[PBE] trigonal gallium aluminum phosphide (Ga2AlP3) (#156), +1% isotropic strain within the (11-20) plane: strain along the (11-20) plane normal = -0.510 %
[LDA] ZrTiCl8 (P2): m_e* = 4.30 m_0
[PBE] gallium telluride (GaTe), two-dimensional crystal, -2.4% in-plane biaxial strain: CBM depth below vacuum = 3.76 eV
[PBEsol] orthorhombic gallium aluminum arsenide (Ga3AlAs4) (#25): a = 4.010 Å, b = 8.024 Å, cell length c = 5.656 Å, crystal density = 4.889 g/cm^3, average nearest-neighbor distance ⟨d_NN⟩ = 2.452 Å, shortest Ga–X distance (X in the first shell) = 2.450 Å
[TPSS] cubic tin nitride (Sn3N4) (#220): V/N = 14.8 Å³/atom
[PBE] monoclinic gallium aluminum oxide (GaAlO3) (#4), +0.75% axial strain in the [100] direction: V/N = 14.2 Å³/atom
[LDA] monoclinic Co2PtAl4 intermetallic (#8) (remark: doubtful: it includes the strain energy of another functional's geometry): formation enthalpy = -0.55 eV atom⁻¹
[PBE] cubic platinum nickel silicide (PtNiSi) (#216), under 15 GPa pressure: a = 5.482 Å, crystal density = 11.37 g/cm^3, average nearest-neighbor distance ⟨d_NN⟩ = 2.374 Å, shortest Si–X distance (X in the first shell) = 2.374 Å, maximum distance from Si to its first-shell neighbors = 2.374 Å, relative volume variation = -7.037 %
[revPBE+D3(BJ)] orthorhombic O3SiZn (#62): calculated lowest direct bandgap = 3.738 eV
[AM05] rhombohedral Br2CdP2Y2 (#160): hole effective mass (harmonic mean over directions) = 1.680 m_0
[PBE] B1 HLi, -1% axial strain in the [111] direction: mean high-frequency relative permittivity = 4.404, wavenumber of the lowest-lying optical phonon at the Brillouin zone centre (negative if imaginary) = 596.5 cm^-1; vs experiment: unstrained HLi (Fm-3m): electronic permittivity = 3.6 (low temperature)
[optB88-vdW] tin platinum selenide (SnPtSe4), two-dimensional crystal, +0.75% in-plane biaxial strain: calculated lowest direct bandgap = 1.213 eV
[WC] rhombohedral zinc indium gallium oxide (Zn3InGaO6) (#160), under 6 GPa pressure: V/N = 11.5 Å³/atom
[r2SCAN] orthorhombic N2OSi2 (#36), -1% isotropic strain within the (010) plane (remark: without LO-TO splitting): highest phonon wavenumber at q = 0 (without LO–TO splitting) = 1097 cm^-1
[Tersoff (force field)] zinc oxide (ZnO), -1.5% axial strain in the [11-20] direction: V/N = 11.7 Å³/atom; vs experiment: unstrained ZnO (P63mc): volume = 11.80 Å³/atom (diffraction)
[r2SCAN] trigonal titanium oxide (TiO2) (#154), -0.8% axial strain in the [1-100] direction: a = 5.689 Å, cell length c = 6.310 Å, crystal density = 2.238 g/cm^3, average nearest-neighbor distance ⟨d_NN⟩ = 1.811 Å, shortest Ti–X distance (X in the first shell) = 1.810 Å, maximum distance from Ti to its first-shell neighbors = 1.812 Å; vs experiment: unstrained TiO2 (rutile, P42/mnm): density = 4.26 g/cm³ (specific gravity)
[PBE+D3(BJ)] Nb4SSe7 (P3m1), -3% biaxial strain in the (0001) plane: V/N = 19.4 Å³/atom
[PBE] rhombohedral gallium aluminum nitride (GaAlN2) (#160): a = 3.164 Å, cell length c = 15.50 Å, crystal density = 4.622 g/cm^3, average nearest-neighbor distance ⟨d_NN⟩ = 1.918 Å, shortest Ga–X distance (X in the first shell) = 1.954 Å, maximum distance from Ga to its first-shell neighbors = 1.980 Å
[LDA] orthorhombic AsGaInP (#25), +2.4% axial strain in the [010] direction (remark: without LO-TO splitting): highest phonon wavenumber at q = 0 (without LO–TO splitting) = 334 cm^-1
[PET-MAD-S 1.6 (machine-learned potential)] tetragonal calcium osmium oxide (CaOsO3) (#140), +2.25% uniaxial deformation along [110], cell otherwise fixed: strain energy = 4.176 meV per atom, longitudinal stress in uniaxial tension (+) or compression (−) = 5.027 GPa
[PBEsol] MoSeTe, two-dimensional crystal: m_e* = 0.61 m_0
[PBEsol] rhombohedral NOZr2 (#166), under 7.5 GPa pressure: V/N = 11.5 Å³/atom
[HSE06@PBE] GaAlS3 (Pmn21): calculated lowest direct bandgap = 2.579 eV
[PBEsol] tetragonal Fe12Pt3Pd intermetallic (#139), -1% axial strain in the [001] direction: a = 5.203 Å, cell length c = 14.59 Å, crystal density = 11.45 g/cm^3, average nearest-neighbor distance ⟨d_NN⟩ = 2.586 Å, shortest Fe–X distance (X in the first shell) = 2.583 Å, maximum distance from Fe to its first-shell neighbors = 2.602 Å
[SevenNet-l3i5 (machine-learned potential)] tetragonal aluminum niobium oxide (AlNbO4) (#88): K_0 = 210 GPa
[GW (G0W0 from PBE)] potassium chloride (KCl): calculated lowest direct bandgap = 8.140 eV; vs experiment: band gap = 8.5 eV (NaCl type)
[PBE+D3(BJ)] 2H-Se2W (#194), -0.75% isotropic strain within the (0001) plane: V/N = 19.6 Å³/atom; vs experiment: unstrained Se2W (P63/mmc): volume = 20.15 Å³/atom (diffraction)
[PBE] Ba3Ti2SnO9 (Cmmm), +2% biaxial strain in the (001) plane, other dimensions held: average nearest-neighbor distance ⟨d_NN⟩ = 2.203 Å, shortest O–X distance (X in the first shell) = 2.018 Å, maximum distance from O to its first-shell neighbors = 2.153 Å
[SevenNet-l3i5 (machine-learned potential)] cubic perovskite F3KNi (#221), -1.5% isotropic strain within the (001) plane: V/N = 13.3 Å³/atom
[PBE] monoclinic lithium titanium oxide (Li2TiO3) (#15), -0.8% isotropic strain within the (001) plane: a = 5.182 Å, b = 8.565 Å, cell length c = 5.091 Å, crystal density = 3.480 g/cm^3, average nearest-neighbor distance ⟨d_NN⟩ = 1.995 Å, shortest O–X distance (X in the first shell) = 1.967 Å; vs experiment: unstrained Li2TiO3 (β, C2/c): density = 3.413 g/cm³ (ceramic, biphasic sample, nominal 20 mol% Li2TiO3 in Li4SiO4, XRD Rietveld refinement)
[r2SCAN] Ta2Nb3P5 (Immm): crystal density = 8.076 g/cm^3, average nearest-neighbor distance ⟨d_NN⟩ = 2.470 Å, a = 3.525 Å, b = 4.981 Å, cell length c = 18.63 Å, average distance from the P site to its 6 nearest neighbors = 2.551 Å
[r2SCAN] tetragonal perovskite O3PbTi (remark: doubtful): crystal density = 7.712 g/cm^3, cell length c = 4.364 Å, shortest interatomic distance involving Pb = 2.496 Å; vs experiment: density = 7.9 g/cm³ (single crystal), a = 3.904, c = 4.157 Å (295 K, experimental ambient value quoted from Joseph et al.)